| formula | symmetry | system | functional | remark | work function φ [eV] | experimental value |
|---|---|---|---|---|---|---|
| PtPdSi2(0 1 0) slab | Pmc2_1, orthorhombic | 12.0 Å thin film | DFT-PBEsol | - | 4.81 | - |
| graphite (C) | P6_3/mmc, hexagonal | 2D sheet, 2L | DFT-PBE | - | 4.29 | C (monolayer graphene, P63/mmc): work function 4.52 eV (monolayer, scanning Kelvin probe force microscopy) |
| Pd3CuSn4 | P-3m1 | (10-10) surface, 10.7 Å film | DFT-PBE | - | 4.22 | - |
| AuGa | - | slab cut parallel to the (001) plane, thickness ≈ 9 Å | DFT (LDA) | - | 4.51 | - |
| HfSnSe2Te2 | Pm, monoclinic | 2D sheet, number of layers: 1 | PBE+D3(BJ) | doubtful | 5.05 | - |
| NbW | Cmmm | (010) surface, 15.9 Å film | DFT-PBE | - | 4.56 | - |
| HfWO4(0 1 0) slab | Cmmm, orthorhombic | 7.0 Å thin film | DFT-r2SCAN | - | 3.47 | - |
| TaWGeSi3(0 1 0) slab | Amm2, orthorhombic | 9.2 Å thin film | MS2 | - | 4.32 | - |
| NbO2(0 0 1) slab | C2/m, monoclinic | 18.9 Å thin film | DFT-PBEsol | - | 2.69 | - |
| CrPtTe4(10-10) slab | P-3m1, trigonal | 10.3 Å thin film | DFT-PBEsol | - | 4.94 | - |
| α-Ta(1 1 0) slab | - | 13.9 Å thin film | MS2 | - | 4.84 | work function 4.8 eV (bcc, (110) face) |
| FeSe | - | slab cut parallel to the (10-10) plane, thickness ≈ 10 Å | DFT (LDA) | - | 5.05 | - |
| PbSi3C3Sn | R3m | sheet, 2 layers | rev-vdW-DF2 | doubtful | 4.80 | - |
| rock-salt HfC | Fm-3m | (001) surface, 11.6 Å film | DFT-PBEsol | - | 4.27 | HfC (Fm-3m): work function 4.63 eV |
| Li2ZnSi3(11-20) slab | P3m1, trigonal | 8.1 Å thin film | DFT-PBEsol | - | 4.11 | - |
| RuNiSi4(1 0 1) slab | P4/mmm, tetragonal | 12.7 Å thin film | DFT-PBE | - | 5.05 | - |
| marcasite FeTe2(0 1 0) slab | - | 9.4 Å thin film | DFT (LDA) | doubtful | 4.98 | - |
| epsilon-FeSi(0 0 1) slab | - | 20.0 Å thin film | DFT-PBEsol | doubtful | 4.66 | - |
| NiGe | - | slab cut parallel to the (100) plane, thickness ≈ 8 Å | DFT-PBEsol | - | 4.69 | - |
| CaB6(1 1 0) slab | Pm-3m, cubic | 5.9 Å thin film | rSCAN | doubtful | 5.21 | CaB6 (Pm-3m): work function 2.86 eV (Richardson constant 2.6 A/cm2K2) |
| W2MoSi6(0 0 1) slab | Fmmm, orthorhombic | 6.8 Å thin film | DFT-PBEsol | - | 4.40 | - |
| 3R-CaSi2(10-11) slab | R-3m, rhombohedral | 9.7 Å thin film | revPBE | - | 3.67 | - |
| GdC2 | I4/mmm | (110) surface, 7.8 Å film | DFT-PBEsol | not the ground state | 2.82 | - |
| ordered W0.5Mo0.5Si2(1 0 0) slab | C2/m, monoclinic | 15.6 Å thin film | DFT-PBEsol | - | 4.50 | - |
| MoAl5(10-10) slab | P6_322, hexagonal | 12.8 Å thin film | DFT-r2SCAN | - | 4.09 | - |
| Cu2PBr(11-20) slab | R3m, rhombohedral | 7.3 Å thin film | DFT-PBE | doubtful: the cells may differ in a second way, such as a distortion that only some of them made, so their differences needn't come from the stated change | 5.20 | - |
| RuIrSi2 | - | slab cut parallel to the (110) plane, t ≈ 15 Å, outermost Ru atoms replaced with Co | DFT-r2SCAN | - | 4.91 | - |
| B2 RhAl(1 1 0) slab | Pm-3m, cubic | 8.5 Å thin film | DFT-PBEsol | - | 4.91 | - |
| Ba2N | R-3m | (10-11) surface, 13.4 Å film | DFT-PBEsol | - | 2.09 | - |
| Co2AgCu(1 1 0) slab | P4mm, tetragonal | 7.6 Å thin film | DFT-PBE | - | 4.48 | - |
| GaAl2Sb3 | Imm2 | (010) surface, 6.5 Å film | DFT (LDA) | - | 4.83 | - |
| PdTe | - | slab cut parallel to the (11-20) plane, thickness ≈ 10 Å | DFT-PBE | - | 4.69 | - |